Calculated properties

Crystal  Symmetry  System  Functional  Remark  Result  measured
ScBeB  P63/mmc  (11-24) surface  DFT-r2SCAN  perhaps lowered by a distortion  E_surf 2.04 J/m^2  -
Li3Ta3OS2F12  Cc  -  r²SCANh  -  enthalpy of formation -3.09 eV/atom  -
GaAl2C  R-3m  -  DFT-r2SCAN  -  transport spin polarisation Pt (negative for minority spin) 0.00 %; minimum plasma energy ħω_p over all directions 1.23 eV; maximum directional plasma frequency ωp,max 6.12 eV; ρ × λ 23.1 10⁻¹⁶ Ω m²; ρλ along the best axis 15.7 10⁻¹⁶ Ω m²; ρλ along the worst axis 350.2 10⁻¹⁶ Ω m²  -
LiAuGa  P6_3/mmc  -  DFT-PBEsol  -  bulk modulus B 81 GPa  -
ZnGa2SiN4(103) slab  I-4  -  DFT-r2SCAN  may be polar  E_surf 2.62 J/m^2  -
Na2Tl12TiNb6O24  C2/m  -  DFT-r2SCAN  -  calculated Kane energy EP of the lowest direct interband transition 0.07 eV  -
ScSb(BO3)2  R-3  -  the static χ⁽²⁾, static, by perturbation theory  -  static SHG coefficient d for parallel polarizations in the optimal direction 0.00 pm/V; d_powder(ω = 0) 0.00 pm/V  -
Te8S  C2  -  DFT-HSE06  -  enthalpy of formation 0.02 eV/atom  -
Be4SeS3  I-42m  -  DFT-HSE06  -  calculated direct band gap 3.85 eV; calculated Eg (with SOC) 3.64 eV; ρ_calc 2.93 g/cm^3; ΔE vs. competing phases 10 meV per atom  -
Fe2PdF6  P4_2/mnm  -  r²SCAN+U  -  shear modulus μ 29 GPa; Young's modulus of elasticity 79 GPa  -
CoNiPtSi6  Imm2  -  DFT-r2SCAN  -  ρ_calc 6.48 g/cm^3; ΔE vs. competing phases 18 meV per atom; cohesive energy per atom 5.20 eV/atom; DOS at the Fermi level 0.13 per eV per atom  -
CsTlGe2Te4  P2_1/c  -  r²SCAN+rVV10  -  shear modulus μ 10 GPa; Young's modulus of elasticity 24 GPa  -
MgGa2Si2As4  C2/m  temperature: 300  Boltzmann equation in r²SCAN+rVV10  -  average lattice thermal conductivity at room temperature from the Boltzmann transport equation with r2SCAN 5.63 W/(m·K); lattice thermal conductivity along the least conductive direction at room temperature (dispersion-corrected r2SCAN) 2.90 W/(m·K); ratio of the largest to the smallest principal lattice thermal conductivity at room temperature in r2SCAN with van der Waals interactions 2.5; r2SCAN+vdW average phonon linewidth-to-frequency ratio at room temperature 1.6 %; r2SCAN BTE coherent share of κ_lat at room temperature 2.53 %  -
NaBi3  Pmmm  -  r²SCAN, for the best-conducting or the mean polarisation  -  energy of the lowest-lying plasmon mode for the most conducting or the mean polarization 4.66 eV  -
NiS2O6F2  P-3  -  r²SCAN+U+rVV10  -  calculated direct band gap 4.93 eV  -
GdB3O6  P-1  -  DFT-r2SCAN  -  shear modulus μ 34 GPa; Young's modulus of elasticity 85 GPa  -
Ra2FeWO6  I4/mmm  -  r²SCAN+U  -  highest magnetic moment on any atom 3.46 Bohr magnetons; spontaneous magnetization 0.00 T; magnetic energy difference ΔE = E_other − EFM (lowest-energy other order) -7 meV per magnetic atom  -
Pt2Te  P6_3/mmc  -  G₀W₀@r²SCAN  -  G0W0 quasiparticle lifetime of electrons 2 eV above the Fermi level 9.9 fs; G0W0 electron inelastic mean free path at 2 eV 6.8 nm; G0W0 electron inelastic mean free path at 5 eV 2.6 nm; G0W0 hole lifetime at 2 eV 8.9 fs; G0W0 hole inelastic mean free path at 2 eV 2.4 nm  -
Pt2Au4Ga  P4/mmm  -  DFT-r2SCAN  -  enthalpy of formation -0.22 eV/atom  -
YMn2Si2  I4/mmm  -  DFT-r2SCAN  -  atomic volume 15.8 A^3/atom  -
Be3TeSe2  P31  (11-24) surface  r²SCAN+rVV10  -  E_surf 0.63 J/m^2  -
BONH2  P212121  (100) surface  r²SCAN+rVV10  -  E_surf 0.19 J/m^2  -
LuCu6Ta7O22  C2  -  DFT-PBEsol  -  bulk modulus B 175 GPa  -
AlAsO4  I41md  -  DFT-HSE06  -  atomic volume 8.9 A^3/atom  AlAsO4 (P3121): volume 13.68 Å³/atom (diffraction)